[DFT-LDA] BP (P63/mmc, hexagonal), two-dimensional crystal, 3 ML (remark: doubtful: the gap is so narrow that the bands may be crossed or inverted): theoretical smallest direct gap = 0.100 eV [experiment: BP (F-43m): smallest direct gap 4.25 eV (film, photo- and electroreflectance)]
[DFT (PBEsol)] SnGe2C3 (Imm2): theoretical smallest direct gap = 1.553 eV
[DFT (PBEsol)] GeSe2(110) (Pa-3, cubic), 9.6 Å thick layer: theoretical smallest direct gap = 0.692 eV [experiment: bulk GeSe2 (P21/c): band gap 2.5 eV (crystalline)]
[HSE06@PBE] InAlN2 (P3m1): theoretical smallest direct gap = 1.720 eV [experiment: Al0.5In0.5N (alloy, wurtzite, P63mc): optical gap 2.56 eV (film, sputtered on sapphire, degenerate n-type 10^20-10^21 cm-3, Burstein-Moss shifted)]